Computed values

Na2S2O7 (space group #5) by r2SCAN -> atomic volume 13.4 Å^3/atom; vs observed: Na2S2O7 (P-1): volume 12.47 Å³/atom (diffraction)
Ca6PdPb (space group #71) by r2SCAN -> atomic volume 33.4 Å^3/atom
cubic double perovskite Rb2NaBiF6 by r2SCAN+rVV10 -> atomic volume 17.7 Å^3/atom; vs observed: volume 18.24 Å³/atom (diffraction)
MnCrWO6 (space group #102) by r2SCAN+U -> atomic volume 10.6 Å^3/atom
Ta3Ni4Ru2Ga3 (space group #139) by r2SCAN -> atomic volume 13.6 Å^3/atom
Dy2SiTe (space group #194) by r2SCAN -> atomic volume 27.5 Å^3/atom
Mn5Sb3O16 (space group #2) by r2SCAN+rVV10 -> atomic volume 10.6 Å^3/atom
NiF3 (space group #225) by r2SCAN+U -> atomic volume 12.9 Å^3/atom
VFe2B2 (space group #59) by r2SCAN -> atomic volume 9.3 Å^3/atom
Ta2TeSe3 (space group #156) by rev-vdW-DF2 -> atomic volume 23.3 Å^3/atom
Ca2FeSbO6 (space group #11) by r2SCAN+U -> atomic volume 11.7 Å^3/atom
5H-CaAlSi by r2SCAN -> atomic volume 22.2 Å^3/atom
Na4NiPdP4 (space group #12) by r2SCAN -> atomic volume 20.2 Å^3/atom
La2NiMnO6 (space group #14) by PBE -> atomic volume 11.8 Å^3/atom
CrAsO3 (space group #163) by r2SCAN+rVV10 -> atomic volume 12.9 Å^3/atom
BaMnFeOSe2 (space group P21/m) by r2SCAN -> atomic volume 23.3 Å^3/atom
RbSbS2 (space group #166) by r2SCAN -> atomic volume 27.6 Å^3/atom; vs observed: RbSbS2 (P1): volume 29.52 Å³/atom (diffraction)
CuGeO3 (space group #14) by r2SCAN -> atomic volume 10.2 Å^3/atom; vs observed: CuGeO3 (Pmma): volume 11.95 Å³/atom (diffraction)
CsCu2Cl3 (space group Cmcm) by r2SCAN -> atomic volume 26.5 Å^3/atom; vs observed: volume 26.35 Å³/atom (diffraction)
RbClO4 (space group C2/m) by r2SCAN -> atomic volume 16.2 Å^3/atom; vs observed: RbClO4 (Pnma): volume 16.82 Å³/atom (diffraction)
Ag2PtBr4 (space group #64) by r2SCAN+rVV10 -> atomic volume 26.1 Å^3/atom
Li2AuBi (space group #63) by r2SCAN+rVV10 -> atomic volume 20.7 Å^3/atom; vs observed: Li2AuBi (F-43m): volume 18.38 Å³/atom (diffraction)
trigonal PtBi2 (space group #157) by r2SCAN+rVV10 -> atomic volume 26.0 Å^3/atom; vs observed: PtBi2 (Pa-3): volume 25.08 Å³/atom (diffraction)
Sb2O3 (space group #36), spin-paired calculation by r2SCAN+rVV10 -> atomic volume 17.2 Å^3/atom; vs observed: Sb2O3 (Fd-3m): volume 17.10 Å³/atom (diffraction)